Calculated properties

crystal	space group	system	functional	remark	result	experiment
Ti$_2$NiCoO$_6$	R3	-	PBEsol	not the ground state	lattice constant a 5.008 Å; lattice constant c 13.64 Å	-
BaFe2Al9	P6/mmm	Ga substituting for Fe, 1 in 4	PBE	-	substitution energy 1.70 eV	-
cubic GaAs(110) surface	-	8.1 Å film	PBE	-	ionization energy 4.95 eV	ionisation energy = 5.47 eV ((110) face)
TiKPBr	R3m	-	PET-OMat-S (machine-learned potential)	-	volume 25.0 Å³/atom	-
Cu$_2$ZnCdMg$_2$O$_6$	Cm	-	MACE-MPA-0 (machine-learned potential)	-	transverse speed of sound in a polycrystal 2.323 km/s; elastic Debye temperature 333.9 K	-
MoW$_3$	R-3m	Cr incorporated on the Mo sublattice, under +1% of biaxial strain in the (0001) plane ({111} on the underlying cubic axes), 12.5% Cr	r2SCAN	doubtful	density of states within about 0.4 eV of the Fermi level 0.490 states/eV per atom	-
SnSi$_4$Ge$_5$	Cm	neutral vacancy on the Si sublattice (site 2 of 4), 30-atom cell, from the pure elements	PBEsol	-	defect formation energy 2.48 eV	-
WSSe	Pm	sheet, 4 layers	PBE	doubtful	ionization energy 4.28 eV	-